First-principles data

PBE predicts that ReMoTe$_4$ in P-6m2 has a net spin moment of 0.09 μ_B/atom.
r²SCAN gives SrCo2Ti2O8 in R-3 a net spin moment of 0.00 μ_B/atom.
r²SCAN+rVV10 gives HfTi2VO8 in Cm a net spin moment of 0.08 μ_B/atom.
rev-vdW-DF2 predicts that Mn$_3$Te$_4$ in R-3m (cell parameters taken from Pt$_3$Te$_4$) has a net spin moment of 0.67 μ_B/atom.
PBE gives cubic perovskite PbCrO3 in Pm-3m (on the lattice of PbTiO3) a net spin moment of 0.40 μ_B/atom.
PBE0 gives Na2FeO3 in Cmc21 a net spin moment of 0.00 μ_B/atom.
PBEsol predicts that an atomically thin sheet of CrAsSe$_4$ (biaxially strained in plane by +1.5%) has a net spin moment of 0.34 μ_B/atom.
PBE predicts that FeNi in Pm-3m (cell parameters taken from FePd) has a net spin moment of 1.87 μ_B/atom. Experimentally, unstrained Fe0.5Ni0.5 (alloy, Fm-3m) has a saturation moment per atom of 1.69 μB (experimental value quoted from Swartzendruber et al.).
PBEsol gives HfCo$_2$ in Fd-3m (biaxially strained by -0.5% in the (001) plane) (remark: doubtful) a net spin moment of 0.18 μ_B/atom.
r²SCAN predicts that Sr$_2$CuWO$_6$ (strontium copper tungstate) in Fm-3m has a net spin moment of 0.10 μ_B/atom.
PBE predicts that LiPbTiH6 in F-43m (-1% biaxial strain in the (001) plane) has a net spin moment of 0.06 μ_B/atom.
PBEsol gives Cu$_3$Co in Imm2 a net spin moment of 0.30 μ_B/atom.
PBE gives RuRhCo$_2$ in Cm (biaxially strained by +1% in the (010) plane) a net spin moment of 0.80 μ_B/atom.
PBEsol gives Sr$_2$RuNbO$_6$ in P4/mmm a net spin moment of 0.10 μ_B/atom.
PBEsol gives CuAlSn$_2$O$_6$ in Pmm2 a net spin moment of 0.01 μ_B/atom.
PBE gives H2PbFe2As2O10 in C2/m a net spin moment of 0.55 μ_B/atom.